Calculated properties

crystal	symmetry	system	functional	remark	result	lab value
ordered Ba0.5Sr0.5RuO3	Imm2	ε_[001] = +0.75%, uniaxial	HSE06	-	total magnetic moment per atom 0.40 Bohr magnetons per atom	-
TiNb2Cu	P4mm	-	r2SCAN	-	V/N 16.2 Å³ per atom	-
As2 In3 P1	Imm2	biaxial ε_∥ = +0.8%, (001) plane	PBEsol	-	E_strain 0.757 meV/atom; average in-plane normal stress (+ tensile, − compressive) 0.572 GPa	-
Co4 Fe1 Zn1	C2/m	-	MACE-MPA-0 (machine-learned potential)	-	minimum optical phonon frequency ω_min at the Γ point (imaginary modes negative) 87.85 cm^-1	-
USbTe	I4/mmm	-	PBEsol+SOC	-	total magnetic moment per atom 0.66 Bohr magnetons per atom	USbTe (P4/nmm): saturation moment per atom 0.6433 μB (2 K, vibrating-sample magnetometry)
TiSi2-type RuAl2	-	biaxial ε_∥ = +2%, (001) plane	TASK	-	theoretical minimum direct energy gap 1.393 eV	-
Ag1 F2 H1	P6_3/mmc	-	r2SCAN	doubtful	harmonic mean of the directional hole effective masses 5.905 m₀	-
Cl10 H6 Pb4 Si4	P-1	under 3 GPa pressure	r2SCAN+D3(BJ)	-	minimum optical phonon frequency ω_min at the Γ point (imaginary modes negative) 27.19 cm^-1	-